Simulation summary

Formula & Space group & Functional & Result & expt. \\
\hline
Mg2SnS4 & Fd-3m & DFT-HSE06 & calculated E$_{g}$ (direct) 1.52 eV & Mg2SnS4 (orthorhombic, Pnma): band gap 2.05 eV (approximate) \\
inverse spinel Zn2SnO4 & Imma & r²SCANh & calculated E$_{g}$ (direct) 2.57 eV; calculated band-gap energy (incl. SOC) 2.57 eV; theoretical density 6.47 g/cc; energy relative to competing phases 19 meV atom⁻¹ & Zn2SnO4 (spinel, Fd-3m): density 6.393 g/cm³ (X-ray density) \\
trigonal Cs$_{2}$Cu$_{3}$O$_{2}$Br & P-3m1, No. 164 & r²SCAN+rVV10 & calculated E$_{g}$ (direct) 1.80 eV & - \\
monoclinic SeS$_{3}$ & P2$_{1}$, No. 4 & DFT-HSE06 & calculated E$_{g}$ (direct) 2.89 eV & - \\
LiGa2PN4 & I-4 & DFT-HSE06 & calculated E$_{g}$ (direct) 4.86 eV; calculated band-gap energy (incl. SOC) 4.26 eV; theoretical density 4.79 g/cc; energy relative to competing phases 63 meV atom⁻¹ & - \\
tetragonal Ga$_{2}$Te$_{3}$ & P4$_{2}$/mnm, No. 136 & DFT-HSE06 & calculated E$_{g}$ (direct) 0.93 eV & - \\
hexagonal NaBeP & P6$_{3}$/mmc, No. 194 & DFT-HSE06 & calculated E$_{g}$ (direct) 2.67 eV & - \\
monoclinic LiBa$_{2}$B$_{5}$O$_{10}$ & P2$_{1}$/m, No. 11 & DFT-HSE06 & calculated E$_{g}$ (direct) 6.95 eV; calculated band-gap energy (incl. SOC) 6.67 eV & - \\
monoclinic Mg$_{2}$CdTe$_{3}$ & Cc, No. 9 & DFT-HSE06 & calculated E$_{g}$ (direct) 2.71 eV & - \\
SrCaTiO4 & Pbcm & DFT-HSE06 & calculated E$_{g}$ (direct) 3.59 eV; calculated band-gap energy (incl. SOC) 3.59 eV & - \\
monoclinic La$_{3}$InGa$_{2}$N$_{6}$ & Cc, No. 9 & r²SCAN+rVV10 & calculated E$_{g}$ (direct) 1.99 eV & - \\
orthorhombic BaPt$_{3}$O$_{6}$ & Cmmm, No. 65 & DFT-HSE06 & calculated E$_{g}$ (direct) 0.73 eV & - \\
orthorhombic Mg$_{7}$Zn$_{3}$O$_{10}$ & Cmmm, No. 65 & DFT-HSE06 & calculated E$_{g}$ (direct) 5.20 eV; theoretical density 4.63 g/cc; energy relative to competing phases 37 meV atom⁻¹ & - \\
cubic Zr$_{7}$Co$_{4}$As$_{8}$ & F-43m, No. 216 & DFT-r2SCAN & calculated E$_{g}$ (direct) 0.73 eV & - \\
monoclinic In$_{4}$Ga$_{2}$O$_{9}$ & C2/m, No. 12 & DFT-HSE06 & calculated E$_{g}$ (direct) 3.01 eV; calculated band-gap energy (incl. SOC) 3.02 eV; theoretical density 6.38 g/cc; energy relative to competing phases 37 meV atom⁻¹ & - \\
monoclinic Ba$_{2}$Te$_{3}$Se$_{3}$ & Cm, No. 8 & DFT-HSE06 & calculated E$_{g}$ (direct) 1.73 eV; calculated band-gap energy (incl. SOC) 1.66 eV & - \\
CsHf2N3 & P-3m1 & DFT-HSE06 & calculated E$_{g}$ (direct) 2.82 eV; calculated band-gap energy (incl. SOC) 2.00 eV & - \\
orthorhombic KNaCdTe$_{2}$ & Pnma, No. 62 & DFT-HSE06 & calculated E$_{g}$ (direct) 2.10 eV & - \\
tetragonal CsCuMgTe$_{2}$ & I-4m2, No. 119 & DFT-HSE06 & calculated E$_{g}$ (direct) 2.87 eV; calculated band-gap energy (incl. SOC) 2.55 eV & - \\
tetragonal BaAc$_{2}$S$_{4}$ & I-42d, No. 122 & DFT-HSE06 & calculated E$_{g}$ (direct) 3.35 eV; calculated band-gap energy (incl. SOC) 3.24 eV & - \\
AlSbO3 & P6322 & DFT-HSE06 & calculated E$_{g}$ (direct) 4.62 eV & - \\
GaCrRh2O6 & C2/c & DFT-HSE06 & calculated E$_{g}$ (direct) 3.19 eV; theoretical density 7.00 g/cc; energy relative to competing phases 30 meV atom⁻¹ & - \\
tetragonal Ga$_{4}$AlN$_{5}$ & P-4m2, No. 115 & DFT-HSE06 & calculated E$_{g}$ (direct) 3.33 eV; calculated band-gap energy (incl. SOC) 3.32 eV & Al0.2Ga0.8N (alloy, P63mc): optical gap 3.88 eV (film, n-type, on sapphire, from transmission cut-off near 320 nm, nominal composition, optical transmission), band gap 3.81 eV (film, photoluminescence peak) \\
monoclinic InGaS$_{2}$ & P2$_{1}$/m, No. 11 & DFT-HSE06 & calculated E$_{g}$ (direct) 2.12 eV; calculated band-gap energy (incl. SOC) 2.12 eV & - \\